Computed values

Formula & Symmetry & Theory & Remark & Calculated E$_g$ [eV] & experimental value \\
\hline
As2TeSeS & P21/c & HSE06 hybrid DFT & - & 1.59 & - \\
Li2PtH6 & Fm-3m & HSE06 hybrid DFT & - & 3.90 & - \\
Ni$_4$SiB & P4/nbm, No. 125 & r2SCAN meta-GGA & - & 0.00 & - \\
Na$_3$BO$_3$ & P2$_1$/c, No. 14 & HSE06 hybrid DFT & - & 4.83 & - \\
ScInN$_2$ & I4$_1$/amd, No. 141 & r2SCAN meta-GGA & - & 1.91 & - \\
Mg$_3$Al$_3$N$_5$ & Pc, No. 7 & GW (G0W0 from r2SCAN) & - & 4.13 & - \\
SrCaSi2F12 & R-3m & HSE06 hybrid DFT & - & 10.05 & - \\
NbCrP$_3$ & Pmc2$_1$, No. 26 & r2SCAN+rVV10 & - & 0.00 & - \\
Tb2MgS4 & Pca21 & r2SCAN meta-GGA & 4f levels left out & 1.71 & - \\
MnGaSi & I4/mmm, No. 139 & r2SCAN meta-GGA & - & 0.00 & - \\
ScMnInBi3 & P-3m1 & r2SCAN+rVV10 & - & 0.00 & - \\
Y$_2$SbO$_5$ & C2, No. 5 & r2SCAN+rVV10 & - & 2.88 & - \\
PbCuO2 & Imma & HSE06 hybrid DFT & - & 2.06 & - \\
BaCuTeF & P4/nmm, No. 129 & r2SCAN meta-GGA & - & 1.23 & band gap 2.3 eV \\
AgSbTe3 & P63/mmc & r2SCAN+rVV10 & - & 0.00 & - \\
Li$_7$CrN$_4$ & P$\bar{4}$3m, No. 215 & r2SCAN meta-GGA & - & 0.00 & - \\